Calculated properties

Ru$_2$CuAl in Fm$\bar{3}$m, cubic; HSE; cell volume per atom: 12.9 Å³ per atom
YSi$_2$TaO$_8$ in I$\bar{4}$m2, tetragonal; r²SCAN+D3(BJ); cell volume per atom: 10.9 Å³ per atom
AlB2N2P in I-4m2, +3% uniaxial strain along [110]; r²SCAN; cell volume per atom: 9.5 Å³ per atom
Ba$_2$CuNiO$_4$ in C2/m, monoclinic, -2% biaxial strain in the (001) plane; HSE; cell volume per atom: 15.6 Å³ per atom
Ti2Nb2N3 in I4/mmm; HSEsol; cell volume per atom: 11.0 Å³ per atom
CsInCdBr$_6$ in P312, trigonal; MACE-MPA-0 (machine-learned potential); cell volume per atom: 41.8 Å³ per atom
ZnCuGaAl in Cmme; r²SCAN; cell volume per atom: 14.4 Å³ per atom
In$_3$Al$_2$N$_2$P$_3$ in R3m, rhombohedral, +2.4% uniaxial strain along [1-100]; r²SCAN; cell volume per atom: 19.5 Å³ per atom
AuSeH in P-1; rVV10; cell volume per atom: 21.4 Å³ per atom
Cu3O in P-31m, at 6 GPa; AM05; cell volume per atom: 10.2 Å³ per atom
SrPdF$_6$ in Fm$\bar{3}$m, cubic; r²SCAN; cell volume per atom: 19.9 Å³ per atom
Al$_2$BNP$_2$ in Cm, monoclinic; GGA-PBEsol; cell volume per atom: 13.8 Å³ per atom
ordered In$_{0.25}$Al$_{0.25}$Ga$_{0.5}$As in Cm, monoclinic; optB88-vdW; cell volume per atom: 25.3 Å³ per atom
Ba$_2$BiNbO$_6$ in C2/m, monoclinic, -0.8% uniaxial strain along [001]; MACE-MPA-0+D3(BJ) (machine-learned potential); cell volume per atom: 16.1 Å³ per atom
In3BAs4 in Pmm2; MACE-MPA-0 (machine-learned potential); cell volume per atom: 25.4 Å³ per atom
Mg$_2$Zn$_5$Se$_2$Te$_5$ in R3m, rhombohedral; SevenNet-0 (machine-learned potential); cell volume per atom: 28.9 Å³ per atom
In4NAs3 in P3m1; r²SCAN; cell volume per atom: 25.0 Å³ per atom
β-PbO$_2$, -2.4% biaxial strain in the (100) plane; HSE12s; cell volume per atom: 13.4 Å³ per atom [measured: unstrained PbO2 (P42/mnm): volume = 13.87 Å³/atom (diffraction)]
Sc2InGaN4 in P4mm; PET-OMAD-S+D3(BJ) (machine-learned potential); cell volume per atom: 10.9 Å³ per atom
Ga$_2$BiSbO$_8$ in Cmmm, orthorhombic; BEEF-vdW; cell volume per atom: 11.8 Å³ per atom
Ti$_4$TaRh$_3$ in P4/mmm, tetragonal; r²SCAN+rVV10; cell volume per atom: 15.2 Å³ per atom
MgCd2Zn4O7 in R3m; r²SCAN; cell volume per atom: 12.9 Å³ per atom
CaMnF$_6$ in R$\bar{3}$, rhombohedral, -3% uniaxial strain along [0001]; GGA-PBEsol; cell volume per atom: 14.9 Å³ per atom
Rb$_2$LiIrI$_4$Br$_2$ in C2/m, monoclinic; GGA-PBEsol; cell volume per atom: 34.1 Å³ per atom